When orthorhombic Sc6MgNi2 [Immm] is calculated with DFT-r2SCAN, the modulus of elasticity in shear is 20 GPa and the Young's modulus (Y) is 55 GPa.
When Na4CrO5 [I4] is calculated with DFT-r2SCAN, the formation energy is -1.82 eV per atom.
When rhombohedral AlVO3 [R-3] is calculated with r2SCAN+U, with HSE06's ε∞, the highest Γ-point phonon frequency including LO–TO splitting is 825 1/cm and the reciprocal effective permittivity for polarons (1/ε∞ − 1/ε0) is 0.174.
When monoclinic NdYBr3 [C2/m] is calculated with r2SCAN+rVV10, the volume is 30.9 Å³/atom.
We ran r2SCAN+rVV10, with independent particles on tetragonal HgZnSn2Sb4 [I-4] and found that its film k at 193 nm is 2.05 and its index of refraction of the film at 193 nm is 0.85.
When chalcopyrite CuGaTe2 (temperature: 600, carriers: electrons, doping: 19) is calculated with DFT-r2SCAN, the polar optical phonon (POP) fraction of intrinsic electron scattering at 600 K is 83 %, the polar optical phonon scattering rate of electrons in the pure crystal at 600 K is 19.0 per ps, the electron conductivity σn at 600 K (10¹⁹ electrons/cm³, AMSET) is 333 S/cm, the CBM deformation potential E_def is 7.0 eV, the optical dielectric constant (AMSET input) is 11.7 and the static dielectric constant εs (AMSET input) is 13.5.
In experiments on BaSnO3 (Pm-3m), the thermal conductivity is 9.7 W/(m K) (ceramic, 298 K, 95% dense, laser flash) and the thermal conductivity is 13.2 W/(m K) (single crystal, 300 K, 3-omega). We ran r2SCAN+rVV10 on cubic perovskite BaSnO3 and found that its BTE-calculated LTC along the a axis at room temperature using r2SCAN is 9.09 W m⁻¹ K⁻¹, its b-axis κl at room temperature obtained by solving the BTE with the r²SCAN functional is 9.09 W m⁻¹ K⁻¹, its c-axis phonon thermal conductivity κph at room temperature (Boltzmann transport equation, r²SCAN meta-GGA) is 9.09 W m⁻¹ K⁻¹, its MFP below which phonons contribute 50% of κ_lat at room temperature (r²SCAN, BTE) is 16.2 nm, its isotopically pure average lattice thermal conductivity at room temperature (r2SCAN, BTE) is 9.20 W m⁻¹ K⁻¹ and its four-phonon contribution to the total scattering rate of heat-carrying phonons at room temperature (BTE, r2SCAN) is 11.0 %.
When monoclinic La3NiGa [C2/m] is calculated with DFT-r2SCAN, the volume is 26.2 Å³/atom.
When monoclinic Mg3Ga2P4 [C2/c] is calculated with BSE on r2SCAN, the X-ray linear dichroism (XLD) at the phosphorus K edge is 0.13 Mb and the BSE core-exciton binding energy of the first P K-edge peak is -3.2 eV.
We ran DFT-HSE06 on monoclinic Mn2VO5 [C2/c] and found that its calculated minimum direct band gap is 1.71 eV.
When orthorhombic Sc5Si6 [Cmmm] is calculated with DFT-r2SCAN, the modulus of elasticity in shear is 69 GPa and the Young's modulus (Y) is 171 GPa.
We ran DFT-r2SCAN on tetragonal Al2IrO6 [P42/mnm] and found that its formation energy is -2.13 eV per atom.
As measured, MnWO4 (P2/c) has a volume of 11.58 Å³/atom (diffraction). When hübnerite (MnWO4) is calculated with r2SCAN+rVV10, the volume is 11.3 Å³/atom.
We ran DFT-r2SCAN on B2 MnRh and found that its ⟨σ_abs⟩/V over the 400–700 nm band for a small sphere in H₂O is 12.7 μm² per μm³.
We ran DFT-r2SCAN on trigonal Co2Ga2Ge [P-3m1] and found that its compression modulus is 164 GPa.
We ran r2SCAN, of the electrons alone, at long wavelengths on trigonal BaBi2O6 [P-31m] and found that its optical index n is 1.993 and its linear birefringence is 0.289.